Formula & Symmetry & System & Theory & Result & experiment \\
\hline
Zr5TaC4 & P3m1 & at a pressure of 1.5 GPa & PW91 & volume 15.3 Å³ per atom & - \\
CeO2 (ceria) & P4_2/mnm & - & PBEsol & theoretical smallest direct gap 2.203 eV & CeO2 (fluorite, Fm-3m): smallest direct gap 3.37 eV (powder, diffuse reflectance) \\